DFT results

- tetragonal Cs4CdTe3 (P4_2/mnm): DFT-HSE06 calculated lowest direct bandgap 2.35 eV
- Ti3Ru2RhSiP2 (Amm2), spin-orbit: if heavy: DFT-r2SCAN logarithmic moment ω_log of the Eliashberg spectral function at the r2SCAN level, after any spin-orbit correction 17.6 meV, defect-free London length λ_L calculated with r2SCAN, including the spin-orbit correction if any 107 nm, intrinsic coherence length ξ_0 (r²SCAN, SOC-corrected where applicable) 43 nm, relative spread of the superconducting gap over the Fermi surface (r2SCAN, with any SOC correction) 45 %, r2SCAN λ⟨ω²⟩ with spin-orbit correction where applied 320 meV²
- Na4Fe3NiAs4 (P-42m): DFT-r2SCAN cell volume per atom 18.5 Å^3/atom
- ScAlO3 (Pbca): DFT-r2SCAN shear modulus 74 GPa, Young's modulus of elasticity 193 GPa [observed: ScAlO3 (perovskite, Pnma): shear modulus = 140 GPa (isotropic aggregate value)]
- Mg2WBe3C4 (P-3m1): DFT-HSE06 cell volume per atom 9.9 Å^3/atom
- tetragonal Sc4SiSe3 (I4/mmm): DFT-r2SCAN E_f -1.62 eV atom⁻¹
- rhombohedral ZnAlAsSe (R3m): r2SCAN+rVV10 cell volume per atom 22.6 Å^3/atom
- tetragonal Nd2BiO2 (105) (I4/mmm): r2SCAN+rVV10 surface energy σ 1.13 J/m2
- rhombohedral YZnO2F (R3m): DFT-r2SCAN E_f -3.03 eV atom⁻¹
- AlB2-type CaSi2 (11-20) (P6/mmm): DFT-r2SCAN surface energy σ 0.45 J/m2
- hexagonal VS2 (P6_3/mmc): HSE06+D3 position of the strongest Raman peak (HSE06) 383 cm-1, HSE06-calculated scattering efficiency S of the strongest Raman band above 50 cm⁻¹ 20395.0 10⁻⁹ per cm and steradian, sum of HSE06 scattering efficiencies of all Raman peaks above 50 cm⁻¹ excluding longitudinal optical phonons 24712.1 10⁻⁹ per cm and steradian, strongest-peak-to-total Raman area ratio A_peak/A_total (HSE06) 83 %, frequency of the highest optical mode at Γ calculated with the HSE06 hybrid functional, neglecting LO–TO splitting 489 cm-1 [observed: VS2 (P-3m1): highest zone-centre phonon = 390 cm⁻¹ (powder, 5 K, far-infrared absorption in a CsI pellet)]
- MgAu3 (Pm-3m): G₀W₀@r2SCAN G0W0 electron lifetime at 2 eV 13.0 fs, inelastic mean free path (IMFP) of 2 eV electrons from G₀W₀ 15.7 nm, inelastic mean free path (IMFP) of 5 eV electrons from G₀W₀ 4.1 nm, τ_h at 2 eV (G₀W₀) 17.5 fs, inelastic scattering length of holes at 2 eV in the G0W0 approximation 13.2 nm